Crystal  Symmetry  System  Functional  Remark  Result  lab value
Ba2La4Sb3O2  I4/mmm  O_i (q = 0), 33-atom cell, μi = μi(pure element)  SevenNet-0 (machine-learned potential)  -  defect formation enthalpy ΔHf -3.86 eV  -
Ni2AuIn  P4/mmm  Ag_Au, sublattice concentration 1/8  PBEsol  -  energy of substitution 0.46 eV  -
Ti2Rh4NiPd  Cmmm  -  LDA  doubtful: it includes the strain energy of another functional's geometry  mixing energy relative to TiRh2Ni and TiRh2Pd in the P4/mmm structure 2.873 meV per atom  -
CsVCl6  F-43m  Ge_V, sublattice concentration 1/4  r2SCAN  -  energy of substitution 3.20 eV  -
Mg2Cd2Zn4Te3Se5  Pm  -  SOGGA  doubtful: it includes the strain energy of another functional's geometry  enthalpy of formation -0.56 eV/atom  -
Ca2Ag2Al3  C2/m  -  HSE06  -  mean density of states in a window of roughly ±0.4 eV centred on EF 0.388 states/eV per atom  -
Hf2MoRu  P4/mmm  Au substituting for Ru, 1 in 8  r²SCAN+rVV10  -  mean density of states in a window of roughly ±0.4 eV centred on EF 0.806 states/eV per atom  -
nickel tantalate (NiTa2O6)  P42/mnm  Ag_Ta, x_Ag = 12.5%  r2SCAN  -  net spin magnetisation per cell 7.999 μ_B; maximum local spin moment 1.731 μ_B  -
PtNiCu2Al6  Cm  Ir_Pt, sublattice concentration 1/4  HSE06  -  mean density of states in a window of roughly ±0.4 eV centred on EF 0.182 states/eV per atom  -
RbSr2O6I  R-3  Te_I, sublattice concentration 1/4  HSE06  -  energy of substitution -0.83 eV  -
AgNCO  Cmcm  -  r²SCAN+D3(BJ)  -  unit-cell edge length a 3.691 Å; unit-cell edge length b 10.93 Å; c lattice constant 5.825 Å  a = 3.88, b = 10.752, c = 5.804 Å (crystal structure redetermination, on the paper's own axes)
Sr5Au4Ge  P4/mmm  La_Sr (site 3 of 3), sublattice concentration 1/20  rMS-RPBEl  doubtful: it includes the strain energy of another functional's geometry  energy of substitution -0.41 eV  -